Simulation summary

DFT-r2SCAN run on CaNa₂O₂ in P3̄m1 finished: cell parameter a = 3.612 Å, unit cell dimension c = 6.025 Å, crystal density = 2.879 g cm⁻³, ⟨d_NN⟩ = 2.301 Å
r2SCAN+rVV10 run on Sn3S3Se2Te in P3m1 finished: lowest Γ-point phonon frequency excluding acoustic modes (imaginary reported as negative) = 17.51 1/cm
DFT-r2SCAN run on ordered CsNaSe₀.₅Te₀.₅ in P4mm finished: lowest Γ-point phonon frequency excluding acoustic modes (imaginary reported as negative) = 43.99 1/cm, average electronic part of the relative permittivity = 3.858, directionally averaged long-wavelength refractive index = 1.964, optical anisotropy Δn (n_e − n_o) = -0.017
r2SCAN+rVV10 run on ordered PdSeI₀.₅Br₁.₅ in Pm, fixed Pd₂Te₂IBr₃ cell (remark: without LO-TO splitting) finished: top zone-centre optical mode = 234 1/cm
vdW-DF2 run on MgScCo3Ni in R3m (remark: doubtful: it includes the strain energy of another functional's geometry) finished: excess enthalpy over a mechanical mixture of F4̄3m MgScNi₄ and F4̄3m MgScCo₄ = 5.108 meV/atom
HSEsol run on Al₃As₇Ga₃In in R3m finished: calculated band gap = 1.0 eV
DFT-PBEsol run on YCr2SiP in I4mm (remark: not the ground state) finished: lowest Γ-point phonon frequency excluding acoustic modes (imaginary reported as negative) = 162.4 1/cm
DFT-r2SCAN run on AsCdGaS in R3m, -1% (0001) biaxial strain finished: calculated band gap = 1.0 eV
DFT-HSE06 run on wurtzite MgTe in P6₃mc, +0.75% (0001) biaxial strain finished: V/N = 34 Å³/atom; vs observed: unstrained MgTe (P63mc): volume 32.42 Å³/atom (diffraction)
DFT-HSE06 run on AlNO4 in P21 finished: V/N = 11 Å³/atom
DFT-PBEsol run on PtRuSc₂ in P4/mmm, +2% (100) biaxial strain finished: lowest Γ-point phonon frequency excluding acoustic modes (imaginary reported as negative) = 119.0 1/cm
BEEF-vdW run on Ni₆Sc₄TiV in C2/m, at 15 GPa finished: V/N = 14 Å³/atom